Ag2TeI6 (space group R-3) was studied in HSE06+D3 (remark: without LO-TO splitting), where its top optical phonon equals 158 cm-1.
In experiments on unstrained CdP2 (P43212), the highest zone-centre phonon is 465.7 cm⁻¹ (single crystal, infrared reflectance). alpha-cadmium diphosphide ((001) in-plane biaxial strain of +2.4%) was studied in DFT-PBEsol (remark: without LO-TO splitting), where its top optical phonon equals 450 cm-1.
Within SG4, MgHg5Se4Te2 (space group P3m1) ((0001) in-plane biaxial strain of +2%) (remark: without LO-TO splitting) is found to have a top optical phonon of 235 cm-1.
Ti2N2O (space group C2/m) was studied in SevenNet-l3i5 (machine-learned potential) (remark: without LO-TO splitting), where its top optical phonon equals 665 cm-1.
AuInS2 (space group R-3m) was studied in PET-MAD-S 1.6+D3(BJ) (machine-learned potential) (remark: without LO-TO splitting), where its top optical phonon equals 414 cm-1.
Within DFT-PBEsol, BeCd4Se5 (space group I-4) (remark: without LO-TO splitting) is found to have a top optical phonon of 452 cm-1.
AlZn3 (space group R-3m) ((0001) in-plane biaxial strain of -1.5%) was studied in DFT-PBEsol (remark: without LO-TO splitting), where its top optical phonon equals 245 cm-1.
ZnPd2Cu (space group Fm-3m) (+0.8% biaxial strain in the (110) plane) was studied in HSE03 (remark: without LO-TO splitting), where its top optical phonon equals 206 cm-1.
Within DFT-PBEsol, IrAg2In3 (space group P2/m) (remark: without LO-TO splitting) is found to have a top optical phonon of 183 cm-1.
RbGaSbH (space group P3m1) was studied in SevenNet-l3i5+D3(BJ) (machine-learned potential) (remark: without LO-TO splitting), where its top optical phonon equals 1308 cm-1.
Within PET-MAD-S 1.6 (machine-learned potential), PbSnZn2Te4 (space group C2/m) (remark: without LO-TO splitting) is found to have a top optical phonon of 134 cm-1.
Within DFT-r2SCAN, Cd2OSe (space group P3m1) (under 1 GPa) (remark: without LO-TO splitting) is found to have a top optical phonon of 418 cm-1.